First-principles data

amorphous InGaZnO4, reaction In-O + NH3 → In-NH2 + H-O of one molecule with one In-O bond, at one 2.14 Å bond picked as typical, with the attacked In bonded to 6 O, and the leaving O to 1 Ga and 2 In at angles of 120° and 131° to the bond
functional: PBE0-D3(BJ) on r2SCAN+rVV10 geometries
remark: not checked against measurements; a learned potential made the glass; other bonds change too; the search is unsure in glasses with a metal
energy of the molecular precursor state relative to the gas-phase molecule plus the empty glass: 1.67 eV

monoclinic HfO2(001)/amorphous SiO2 stack, O atom (bonded to 1 H at 0.98 Å, 1 Si at 1.68 Å and 1 Hf at 2.33 Å; bonded to the added H; 1.5 Å into the amorphous SiO2 from the interface) at an O vacancy with added 2 H (charge +4; 0.1 Å into the amorphous SiO2 from the interface) in a stack
functional: HSE06 ΔSCF
remark: atoms' shifts narrowly missed their lab check; one small model of the interface; the passivant doesn't stay bonded at the defect; includes this model's interface dipole
O 1s core-level shift (CLS) referenced to the mean binding energy within the m-HfO2 in the absence of the defect: 4.17 eV

Ir self-diffusion along the coincidence interface of Ir(111) with bcc Ta(110), CSL-type match of 6:5 surface cells, in-plane rotation 19.5°, Ta strain 0.8% and -1.3%
functional: PBEsol
remark: the same calculation in r2SCAN missed its lab check; an idealized interface; metastable, as the host can rebuild around the defect
vacancy formation energy of Ir: 1.70 eV

orthorhombic Ir3Li (space group Imm2, no. 44)
functional: r²SCAN
lattice constant a: 2.6765 Å
unit-cell parameter b: 8.7035 Å
unit-cell parameter c: 4.6707 Å
measured: a = 2.673, b = 8.695, c = 4.67 Å (diffraction, on the paper's own axes)